First-principles data

HfTaNb2N4 (space group P4mm) was studied in r²SCAN, where its formation enthalpy equals -1.29 eV/atom.

Within HSE, Bi₂Ca₃In₆Sb (space group No. 12) is found to have a formation enthalpy of -0.42 eV/atom.

Within GGA-PBEsol, B₂CO (space group No. 122) is found to have a formation enthalpy of -0.94 eV/atom.

Within r²SCAN, NaY2AgSe4 (space group P2/m) is found to have a formation enthalpy of -1.70 eV/atom.

Within GGA-PBEsol, Al₇Ba₂Cu (space group No. 115) is found to have a formation enthalpy of -0.22 eV/atom.

Within HSE, O₂SSbY (space group No. 156) is found to have a formation enthalpy of -2.07 eV/atom.

Within GGA-PBEsol, Cl₄F₄K₃Rb (space group No. 38) is found to have a formation enthalpy of -1.87 eV/atom.

C₇Si (space group No. 160) was studied in GGA-PBEsol, where its formation enthalpy equals 0.34 eV/atom.

BaGeSr (space group No. 216) was studied in GGA-PBEsol, where its formation enthalpy equals -0.48 eV/atom.

Within SCAN, Sr2IrZn (space group Amm2) (remark: doubtful: it includes the strain energy of another functional's geometry) is found to have a formation enthalpy of -0.31 eV/atom.

AlAs₄Y₃ (space group No. 160) was studied in r²SCAN, where its formation enthalpy equals -1.03 eV/atom.

Within GGA-PBEsol, antimony(III,V) oxide (space group No. 12) (remark: doubtful: it includes the strain energy of another functional's geometry) is found to have a formation enthalpy of -0.86 eV/atom. Experiment gives SbO2 (Pna21) a formation enthalpy of -453.6 kJ/mol (298 K, Kubaschewski thermochemical tables).

Within DFT-LDA, LaAg4In (space group F-43m) (remark: doubtful: it includes the strain energy of another functional's geometry) is found to have a formation enthalpy of -0.26 eV/atom.

Within DFT-LDA, ordered SiSe₁.₇₅S₀.₂₅ (space group No. 156) is found to have a formation enthalpy of -0.40 eV/atom.

AgAl₅NbTi (space group No. 123) was studied in PET-OMat-S (machine-learned potential), where its formation enthalpy equals -0.22 eV/atom.

Sn2Se3S (space group C2) was studied in GGA-PBEsol, where its formation enthalpy equals -0.28 eV/atom.

Within HSE, Ni₄ReSc (space group No. 216) is found to have a formation enthalpy of -0.11 eV/atom.

BaCdSn (space group No. 194) was studied in mBEEF, where its formation enthalpy equals -0.66 eV/atom.

magnesium metastannate (space group No. 63) was studied in DFT-LDA, where its formation enthalpy equals -2.38 eV/atom.

Within SevenNet-l3i5 (machine-learned potential), ordered Mg₀.₄Hg₀.₆Te (space group No. 119) is found to have a formation enthalpy of -0.45 eV/atom.

Within r²SCAN, CGeW₂ (space group No. 194) is found to have a formation enthalpy of 0.18 eV/atom.

Within DFT-LDA, Ga₃NiRh₂ (space group No. 123) is found to have a formation enthalpy of -0.61 eV/atom.

Within rev-vdW-DF2, AlN₂SiZr₄ (space group No. 187) (remark: doubtful: it includes the strain energy of another functional's geometry) is found to have a formation enthalpy of -1.25 eV/atom.

Within PET-MAD-S 1.6 (machine-learned potential), HfAsP (space group P4/nmm) is found to have a formation enthalpy of -0.91 eV/atom.

MgYAu2Zn2 (space group P-3m1) was studied in mBEEF, where its formation enthalpy equals -0.70 eV/atom.

Within AM05, In7PAs4Sb2 (space group R3m) (remark: doubtful: it includes the strain energy of another functional's geometry) is found to have a formation enthalpy of -0.17 eV/atom.

CP₄Sn₂ (space group No. 41) was studied in rev-vdW-DF2 (remark: doubtful: it includes the strain energy of another functional's geometry), where its formation enthalpy equals 0.41 eV/atom.

Within DFT-LDA, NaRb2TlCl6 (space group R-3) (remark: doubtful: it includes the strain energy of another functional's geometry) is found to have a formation enthalpy of -1.62 eV/atom.

AsBi₂Ca₄Mg₂Sb (space group No. 8) was studied in r2SCAN+SOC (remark: doubtful: it includes the strain energy of another functional's geometry), where its formation enthalpy equals -1.01 eV/atom.

Within SCAN, ordered Hf₁.₅Ti₀.₅Rh (space group No. 99) is found to have a formation enthalpy of -0.70 eV/atom.

F₆ScY (space group No. 225) was studied in SevenNet-0 (machine-learned potential), where its formation enthalpy equals -4.01 eV/atom.

Within AM05, TaNb2MoP4 (space group Pmm2) is found to have a formation enthalpy of -1.00 eV/atom.